Computed values

Sn$_{5}$Ge$_{4}$Si$_{3}$ (Cm, #8)
functional: PET-OMat-S (machine-learned potential)
B$_{0}$: 49 GPa

Ca$_{3}$SeSiC$_{2}$ (Cmmm, #65)
functional: TPSS
remark: doubtful: it includes the strain energy of another functional's geometry
Ca$_{3}$SeC$_{3}$–Ca$_{3}$SeSi$_{3}$ mixing energy (Cmmm endmembers as reference): 295.2 meV/atom

Bi$_{2}$ScS$_{4}$Br (C2/m, #12)
functional: HSE
cell length a: 12.69 angstrom
unit cell dimension b: 3.830 angstrom
unit cell dimension c: 9.662 angstrom
calculated density: 5.418 g/cc
mean nearest-neighbour (NN) spacing: 2.683 angstrom
conventional unit cell angle β: 118.9 °

BN (P-6m2)
functional: QSGW
calculated band-gap energy: 7.1 eV
experimental value: optical gap = 6.04 eV (deep-UV cryogenic micro-photoluminescence of the exciton)

Zr$_{2}$ScAg (P4mm, #99)
functional: AM05
density of electronic states g(E) within roughly 0.2 eV on either side of the Fermi level: 1.136 states/eV per atom
average v$_{F}$: 2.292 10⁵ m/s

zinc-blende GaSb (F$\bar{4}$3m, #216), (111) in-plane biaxial strain of -1.2%
functional: r²SCAN
cell length a: 6.096 angstrom
calculated density: 5.616 g/cc
mean nearest-neighbour (NN) spacing: 2.635 angstrom
shortest Ga–neighbor distance in the first coordination shell: 2.635 angstrom
maximum first-shell bond length around gallium: 2.653 angstrom
perpendicular strain ε$_{⊥}$ along the (111) normal: 0.557 %
experimental value: unstrained GaSb (F-43m): density = 5.6 g/cm³ (solid at its melting point); unstrained GaSb (zincblende, F-43m): a = 6.095 Å

Ni$_{2}$Y$_{2}$GeSi (P$\bar{6}$m2, #187), at the lattice parameters of La$_{2}$Ni$_{2}$GeSi
functional: GGA-PBEsol
lowest q = 0 optical phonon frequency ν$_{opt}$ (minus sign if imaginary): 68.46 1/cm

CuRu (P4/mmm, #123)
functional: DFT-LDA
density of electronic states g(E) within roughly 0.2 eV on either side of the Fermi level: 1.277 states/eV per atom
average v$_{F}$: 4.020 10⁵ m/s